Formula, Space group, Case, Method, Remark, Result, measured
W₄GaS₈, No. 216, -, DFT-r2SCAN, "doubtful: the average over energy may be far from the value at the Fermi level itself, and can even change the other way", D(E) averaged from about 0.4 eV below to about 0.4 eV above E_F 0.375 states/eV per atom, -
In₂SbF, No. 187, -, rev-vdW-DF2, -, theoretical density 6.124 g/cm³; mean nearest-neighbour (NN) spacing 2.834 Å; length of lattice vector a 3.337 Å; c-axis lattice parameter 20.82 Å; average distance from the In site to the atoms in its nearest-neighbour shell 2.903 Å, -
Heusler Ni₂ZnGe, -, -, DFT-PBEsol, -, incompressibility 175 GPa, -
BaSrHf₂O₆, No. 123, -, DFT-PBE, -, atomic volume 14 Å3/atom, -
B4 zinc oxide, -, "under uniaxial strain of +1.5% in the [11-20] direction, other dimensions fixed", Tersoff (force field), without LO-TO splitting, top zone-centre optical mode 666 cm^-1, "ZnO (P63mc): highest zone-centre phonon 552 cm⁻¹ (the silent B1 mode, at 10 K, by inelastic neutron scattering, on a single crystal)"
GaAlNP, No. 156, -, DFT-PBEsol, -, heat of formation -0.5 eV atom⁻¹, -
Mn₃FeNi₁₂, No. 123, -, SevenNet-l3i5 (machine-learned potential), without LO-TO splitting, top zone-centre optical mode 281 cm^-1, -
MnCoNi₆, No. 123, -, DFT-r2SCAN, -, magnetization M 1.2 μB/atom, -
Mo2S2TeSe, P3m1, "+1% uniaxial strain along [11-20], other dimensions held", DFT (LDA), -, "calculated direct gap E_g,dir 0.891 eV", -
Sn₂SSe₂Te, No. 156, P = 6 GPa, PBE+D3(BJ), -, ΔV/V_0 -11.39 %, -
SnS2, -, "sheet, +4% biaxial strain in its plane", PBE+D3, -, directionally averaged hole effective mass (harmonic mean) 1.892 m_e, -
Al5P4As, R3m, -, PET-MAD-S 1.6+D3(BJ) (machine-learned potential), -, lowest zone-center optical phonon frequency (negative if imaginary) 63.99 cm^-1, -